Simulation summary

We ran r²SCAN on the (11-20) surface of AuAg [P-6m2] (5.7 Å film) and found that its E_surf is 1.0 J/m^2.
We ran r²SCAN on the tetragonal intermetallic Nb2MoZn (110) surface [P4/mmm] (t_film = 4.6 Å) and found that its E_surf is 2.2 J/m^2.
When a Hf atom occupying a Ru lattice site (HfRu) in hexagonal ruthenium boride (Ru2B3) [P6_3/mmc] (1 of 16 replaced) is calculated with r2SCAN+rVV10, the density of states within about 0.4 eV of the Fermi energy is 0.223 states/eV per atom.
We ran r²SCAN on a substitutional Ge dopant (GeAl) in hexagonal close-packed aluminum (2.08% Ge doping) and found that its lattice parameter a is 2.815 Å, its cell parameter along the c axis is 4.679 Å, its average nearest-neighbor distance at the 12-coordinate dopant site is 2.846 Å and its ΔV_atom/V_atom is 0.304 %.
When a neutral Li-on-Ba antisite (site 1 of 2) in LiBa3Nb2O9 [P-3m1] (45-atom cell, from the pure elements) is calculated with HSE06 (remark: doubtful: it includes the strain energy of another functional's geometry), the E_f is 5.8 eV.
When an In atom occupying an Ag lattice site (InAg) (10-fold site) in triclinic intermetallic SrAg8Ga4 [P-1] (1 of 16 replaced) is calculated with r²SCAN, the density of states within about 0.4 eV of the Fermi energy is 0.286 states/eV per atom.
We ran HSE06 on an Au atom occupying a Pt lattice site (AuPt) (site 3 of 4) in tetragonal intermetallic Pt9InSn2 [P4/mmm] (1 of 36 replaced) and found that its density of states within about 0.4 eV of the Fermi energy is 0.345 states/eV per atom.
We ran HSE06 on the tetragonal Cs2SnCl2I2 (100) surface [I4/mmm] (t_film = 5.5 Å) and found that its nearest-neighbor distance averaged over all atoms is 3.034 Å, its slab thickness between the outermost nuclei is 3.197 Å and its smallest interatomic separation is 2.570 Å.
We ran LDA on a Br atom occupying a S lattice site (BrS) (site 1 of 3) in orpiment (arsenic trisulfide) (1 of 24 replaced) (remark: doubtful: it includes the strain energy of another functional's geometry) and found that its energy of substitution is 0.1 eV.
When the cubic intermetallic RuIr3 (111) surface [Pm-3m] (t_film = 6.6 Å) is calculated with PBEsol, the calculated band gap Eg is 0.0 eV.
We ran r2SCAN+D3(BJ) on an isolated sheet of rhombohedral GaSF [R3m] (N = 4 layers) and found that its energy of cleavage is 1.1 J/m^2.
When P substituting for S (site 1 of 2) in SnPt3S4Se4 [P-3m1] (1 in 16) is calculated with r2SCAN+D3(BJ), the energy of substitution is 0.5 eV.
When the (11-20) face of rhombohedral indium aluminum telluride (InAlTe2) [R3m] (t_film = 4.1 Å) is calculated with HSE06, the calculated min. direct gap is 1.219 eV.
When orthorhombic yttrium iridium oxide (Y3IrO) [Cmcm] is calculated with PBEsol, the density of states within about 0.2 eV of the Fermi energy is 0.674 states/eV per atom, the GH is 41.91 GPa, the E_Hill is 111.1 GPa, the Poisson's ratio νH in the Hill approximation is 0.326, the speed of sound (longitudinal, polycrystalline) is 4.491 km s⁻¹ and the vt (polycrystal) is 2.285 km s⁻¹.
We ran MS-B86bl on trigonal intermetallic Ag2Cu2Al [P3m1] and found that its density of states within about 0.4 eV of the Fermi energy is 0.292 states/eV per atom.
When monoclinic intermetallic Cu3Pd5Sn3 [Cm] is calculated with PET-OMat-S (machine-learned potential), the atomic volume is 16 A^3/atom.
We ran mBEEF on a Cu atom occupying a Ni lattice site (CuNi) in cubic intermetallic LiZrNiIn [F-43m] (1 of 8 replaced) (remark: doubtful) and found that its total magnetic moment per cell is 0.331 Bohr magnetons and its max. atomic spin moment ms is 0.036 Bohr magnetons.
We ran PBEsol on trigonal intermetallic TaNb2Fe8Al [P3m1] (remark: doubtful) and found that its density of states within about 0.4 eV of the Fermi energy is 1.199 states/eV per atom, its spin polarization P close to the Fermi level is -1.34 % and its max. atomic spin moment ms is 1.079 Bohr magnetons.
When orthorhombic intermetallic Ti5VIr6 [Immm] is calculated with PET-OMat-S (machine-learned potential), the frequency of the lowest Γ-point optical mode (negative values denote imaginary frequencies) is 71.01 cm^-1.
When V substituting for Mg in MgMoN2 [P63/mmc] (1 in 8) is calculated with PBEsol, the energy of substitution is 1.8 eV.
When GaSe [P-6m2] is calculated with PBEsol, the calculated maximum gap around the Fermi energy is 0.842 eV and the calculated highest occupied to lowest unoccupied eigenvalue gap is 0.842 eV. Experimentally, it has a band gap of 2.0 eV (300 K).
We ran PBEsol on a neutral Ni-on-As antisite (NiAs) in cubic nickel zinc arsenide (NiZnAs) [F-43m] (supercell size: 24 atoms, reference: pure elements) and found that its E_f is 1.7 eV.
When orthorhombic strontium scandium copper telluride (SrScCuTe3) [Cmcm] is calculated with r²SCAN, the calculated min. direct gap is 0.760 eV.
When a neutral In monovacancy (VIn) (next to 4 As) in tetragonal In5GaP4As2 [P-4m2] (supercell size: 24 atoms, reference: pure elements) is calculated with PET-MAD-S 1.6 (machine-learned potential), the E_f is 3.7 eV.
We ran PBEsol on the (001) surface of MgSnGe2O6 [C2/c] (5.4 Å film) and found that its E_surf is 0.6 J/m^2.
When the rhombohedral intermetallic Ca2Mg2Cu (11-20) surface [R-3m] (t_film = 5.2 Å) is calculated with r²SCAN, the nearest-neighbor distance averaged over all atoms is 2.758 Å, the slab thickness between the outermost nuclei is 3.040 Å and the smallest interatomic separation is 2.676 Å.
We ran r2SCAN+D3(BJ) on monoclinic Y6AsN2S2 [C2/m] and found that its heat of formation is -1.9 eV/atom.
We ran EAM (force field) on monoclinic intermetallic Mg2Pd5Au5 [C2/m] and found that its GH is 29.41 GPa, its E_Hill is 82.59 GPa, its Poisson's ratio νH in the Hill approximation is 0.404, its speed of sound (longitudinal, polycrystalline) is 3.735 km s⁻¹, its vt (polycrystal) is 1.497 km s⁻¹ and its Debye temperature from elastic wave velocities is 198.3 K.
We ran SCAN on trigonal vanadium lead oxide (V6Pb2O) [P-3m1] and found that its calculated band gap Eg is 0.0 eV.
When tetragonal lanthanum palladium aluminum silicide (La2Pd4Al3Si) [P-4m2] is calculated with MS0, the density of states within about 0.4 eV of the Fermi energy is 0.606 states/eV per atom.
When a Ta atom occupying a Nb lattice site (TaNb) in monoclinic intermetallic NbMoAl6 [C2/m] (1 of 4 replaced) is calculated with PBEsol, the density of states within about 0.4 eV of the Fermi energy is 0.329 states/eV per atom, the spin polarization P close to the Fermi level is 11.47 %, the total magnetic moment per cell is 1.896 Bohr magnetons and the max. atomic spin moment ms is 0.373 Bohr magnetons.
We ran PBEsol on a neutral Pb vacancy in K2CdPbO4 [P2/m] (32-atom cell) and found that its total magnetic moment per cell is 4 Bohr magnetons and its max. atomic spin moment ms is 0.590 Bohr magnetons.